First-principles data

Calculations on Cd4 Hg1 S2 Te3 in #8 ((100)-plane biaxial strain: +2%) with rSCAN yield a theoretical minimum direct band gap of 0.485 eV. Calculations on cadmoselite (CdSe) with r²SCAN (remark: without LO-TO splitting) yield a highest phonon wavenumber at q = 0 (without LO–TO splitting) of 184 cm-1. With GGA-PBEsol, we obtain for Ag1 F6 Si1 in #2 a ΔEf of -2.35 eV/atom. In the lab, AlAs (F-43m) shows a volume of 22.67 Å³/atom (diffraction). Calculations on wurtzite AlAs in #186 with optB86b-vdW yield a mean atomic volume of 23.3 A^3/atom. With SevenNet-0 (machine-learned potential), we obtain for O4 Ti1 V1 in #26 a G_Hill of 19.09 GPa, a VRH Young's modulus of 52.23 GPa, a Poisson's ratio (Hill) of 0.368, a longitudinal sound velocity vl (polycrystalline) of 5.853 km s⁻¹, a polycrystalline shear wave velocity of 2.677 km s⁻¹ and a θD^el of 349.9 K. Calculations on As2 Ga4 N1 P1 in #42 with PBE+D3(BJ) (remark: doubtful: it includes the strain energy of another functional's geometry) yield an energy relative to the I4̄ ordering of 23.84 meV per atom. With GGA-PBEsol, we obtain for Ge1 I3 Tl1 in #11 an electron effective mass of 0.38 m_e. Calculations on C1 Ca1 N1 P1 in #160 with GGA-PBEsol yield a mean atomic volume of 19.3 A^3/atom.